Calculated properties

RaMgPH (space group P3m1) by HSE06 (remark: without LO-TO splitting) → highest Γ-point phonon frequency 1020 cm^-1
Mg4Zn3O7 (space group I4/mmm) by rigid-ion Morse (force field) (remark: without LO-TO splitting) → highest Γ-point phonon frequency 686 cm^-1
Au3Cu5 (space group Cmmm) by HSE06 (remark: without LO-TO splitting) → highest Γ-point phonon frequency 195 cm^-1
CuGeAsTe (space group R3m), on the lattice of CuSiAsTe by PBEsol (remark: without LO-TO splitting) → highest Γ-point phonon frequency 261 cm^-1
LaAuSn (space group P63mc), +2% (0001) biaxial strain, out-of-plane dimension fixed by r2SCAN (remark: without LO-TO splitting) → highest Γ-point phonon frequency 138 cm^-1
Hg5Se2Te3 (space group R3m), under uniaxial strain of +1.5% in the [1-100] direction, other dimensions fixed by PBEsol (remark: without LO-TO splitting) → highest Γ-point phonon frequency 161 cm^-1
Nb2V3Fe (space group R-3m), +1.5% biaxial strain in the (0001) plane by SevenNet-l3i5 (machine-learned potential) (remark: without LO-TO splitting) → highest Γ-point phonon frequency 356 cm^-1
Mg3Cu2Pb (space group P4/mmm) by r2SCAN (remark: without LO-TO splitting) → highest Γ-point phonon frequency 278 cm^-1
Ag2CdSiSe4 (space group I-42m), +1% uniaxial strain along [001] by PBEsol (remark: without LO-TO splitting) → highest Γ-point phonon frequency 401 cm^-1
SnGeSi4 (space group Cm) by PBEsol (remark: without LO-TO splitting) → highest Γ-point phonon frequency 495 cm^-1
wolframite-type NiMoO4, ε_biax = -2% in the (001) plane by MACE-MPA-0+D3(BJ) (machine-learned potential) (remark: not the ground state; without LO-TO splitting) → highest Γ-point phonon frequency 836 cm^-1 [experiment: unstrained NiMoO4 (P2/c): highest zone-centre phonon 852 cm⁻¹ (polycrystal, 295 K, Raman spectroscopy)]
TiSnPtS6 (space group P3m1), [1-100], [11-20] shear strain component = +3.6% by r²SCAN+D3(BJ) (remark: without LO-TO splitting) → highest Γ-point phonon frequency 381 cm^-1
Cd2Zn3SSe4 (space group R3m), ε_biax = -1.5% in the (11-20) plane by r2SCAN (remark: without LO-TO splitting) → highest Γ-point phonon frequency 325 cm^-1
MgZn4S4Se (space group R3m) by PBEsol (remark: without LO-TO splitting) → highest Γ-point phonon frequency 388 cm^-1
NaK2I3 (space group I4/mmm) by LDA (remark: without LO-TO splitting) → highest Γ-point phonon frequency 150 cm^-1
In2Ga5P6Sb (space group R3m), in the In2Ga5As6Sb lattice by r2SCAN (remark: without LO-TO splitting) → highest Γ-point phonon frequency 338 cm^-1